We ran DFT-r2SCAN on Y3MgH8 in Pm-3m, #221 and found that its average volume per atom is 11.1 Å³ per atom.

When antiperovskite Sc3SnC is calculated with DFT-PBE, the average volume per atom is 18.6 Å³ per atom.

We ran r2SCAN+U on Tl2NiMnO6 in R3, #146 and found that its average volume per atom is 11.2 Å³ per atom.

When CaCu2S2 in P-3m1, #164 is calculated with r2SCAN+rVV10, the average volume per atom is 16.9 Å³ per atom.

When K2VMo5S6 in Pm, #6 is calculated with DFT-PBE, the average volume per atom is 22.0 Å³ per atom.

When RhSeCl in C2/m, #12 is calculated with r2SCAN+rVV10, the average volume per atom is 20.7 Å³ per atom.

Measurements on CsAuCl3 (Fm-3m) find a volume of 28.61 Å³/atom (diffraction). We ran r2SCAN+rVV10 on CsAuCl3 in P4/mbm, #127 and found that its average volume per atom is 28.7 Å³ per atom.

We ran r2SCAN+rVV10 on Cs4Cu3Cd5Sb15 in R3, #146 and found that its average volume per atom is 31.5 Å³ per atom.

When LiYSi in P-6m2 is calculated with DFT-r2SCAN, the average volume per atom is 19.8 Å³ per atom.

When sodium hafnate (Na2HfO3) in C2/m, #12 is calculated with DFT-r2SCAN, the average volume per atom is 12.2 Å³ per atom.

When AcTcSi in P4/nmm is calculated with DFT-r2SCAN, the average volume per atom is 23.7 Å³ per atom.

When HfTi2 in P6/mmm is calculated with DFT-r2SCAN, the average volume per atom is 19.2 Å³ per atom.

We ran DFT-r2SCAN on MgPtO3 in R3c, #161 and found that its average volume per atom is 10.5 Å³ per atom.

When Rb2KBi in P6_3/mmc, #194 is calculated with r2SCAN+rVV10, the average volume per atom is 47.8 Å³ per atom.

When Ta4Ni3H in Amm2, #38 is calculated with DFT-r2SCAN, the average volume per atom is 13.1 Å³ per atom.

Experimentally, Cs2TlBiF6 (Fm-3m) has a volume of 23.01 Å³/atom (diffraction). We ran r2SCAN+rVV10 on Cs2TlBiF6 in Fm-3m, #225 and found that its average volume per atom is 22.9 Å³ per atom.

We ran DFT-r2SCAN on Zr3Ga in I-42m and found that its average volume per atom is 21.3 Å³ per atom.

We ran r2SCAN+D4 on CICl4 in I4/mmm and found that its average volume per atom is 35.1 Å³ per atom.

We ran DFT (LDA) on ZrTi2Tc2 in I4/mmm, #139 and found that its average volume per atom is 15.6 Å³ per atom.

We ran DFT-r2SCAN on Pd4InPbBi2 in Cm, #8 and found that its average volume per atom is 20.6 Å³ per atom.

We ran DFT-r2SCAN on Cu2SiSe4 in I-42m, #121 and found that its average volume per atom is 22.1 Å³ per atom.

When Ta3AsSe3 in P6_3/m, #176 is calculated with DFT-PBEsol, the average volume per atom is 20.9 Å³ per atom.

When RbF3 in Cmcm is calculated with r2SCAN+rVV10, the average volume per atom is 16.2 Å³ per atom.

When AuGaAl in P4/nmm is calculated with DFT-r2SCAN, the average volume per atom is 18.4 Å³ per atom.